Computed values

TiPbBa2O6 in Fm-3m by GW (G₀W₀@PBE) => computed smallest direct gap 2.609 eV
TiMg2SiN4 in Pmn2_1, (001)-plane biaxial strain: +1.5%, cell clamped out of plane by LAK => computed smallest direct gap 3.549 eV
Ga2ScBN4 in R3m by CAM-B3LYP => computed smallest direct gap 6.956 eV
HfAg3NaTe4 in P-43m by M06-SX => computed smallest direct gap 3.053 eV, hole mass (harmonic mean over directions) 0.464 m_e
C8H6N2S6 in P2_1/c by TASK => computed smallest direct gap 1.002 eV
monoclinic HfO2, +1.5% shear deformation between [010] and [001] by DFT-HSE06 => computed smallest direct gap 5.774 eV, hole mass (harmonic mean over directions) 2.417 m_e, energy relative to the unstrained cell 0.846 meV/atom, shear stress 1.596 GPa; vs experiment: unstrained HfO2 (monoclinic, P21/c): smallest direct gap 5.61 eV (powder, 300 K, diffuse reflectance)
Zn2SiO4 in I-42d, under 7.5 GPa pressure by HLE17 => computed smallest direct gap 4.408 eV; vs experiment: Zn2SiO4 (willemite, R-3) at ambient pressure: band gap 5.4 eV
PbSnGe4Si10 in Amm2, under biaxial strain of -0.75% in the (010) plane by DFT-HSE06 => computed smallest direct gap 0.926 eV
LiSbS2 in Pnma by rev-vdW-DF2 => computed smallest direct gap 1.636 eV
Bi2Si3O9 in P6_3/m by HSE06+D3 => computed smallest direct gap 5.166 eV
LaSO in Cmce, +3.6% shear deformation between [100] and [001] by GW (G₀W₀@r²SCAN) => computed smallest direct gap 3.858 eV
Ga4Si2TeSe in I-4, at 1 GPa by HSE12 => computed smallest direct gap 1.694 eV
ZnPbMg2Te4 in Pm by DFT-PBEsol => computed smallest direct gap 1.375 eV
Ti4SrBa5O14 in Amm2, under 1.5 GPa pressure by DFT-r2SCAN => computed smallest direct gap 2.336 eV
Ga3BP4 in Amm2 by HSEsol => computed smallest direct gap 1.554 eV, hole mass (harmonic mean over directions) 0.243 m_e
ZnSn2Mg3O6 in P4mm, under 6 GPa pressure by HSE06+D3 => computed smallest direct gap 2.378 eV
Ta3Sr4NaO12 in Im-3m by DFT-HSE06 => computed smallest direct gap 4.742 eV
C4H8N2OS in P2_1/c, under 4 GPa pressure by GAM => computed smallest direct gap 2.732 eV
ScY3O6 in R-3, [0001] axis strained by +4.5%, remaining dimensions unchanged by TPSSh => computed smallest direct gap 5.364 eV
Pb2Cu2ZnO2S2 in I4/mmm by DFT-HSE06 => computed smallest direct gap 1.749 eV
triclinic tetrathiafulvalene (C6H4S4) by r²SCAN+rVV10 => computed smallest direct gap 1.856 eV
C18H14O2Te2 in P-1 by sX-LDA => computed smallest direct gap 0.979 eV
C11H13ClN2O in P-1 by HSE06+D3 => computed smallest direct gap 4.169 eV
InAl4PSb4 in I-4 by GW (G₀W₀@HSE06) => computed smallest direct gap 2.164 eV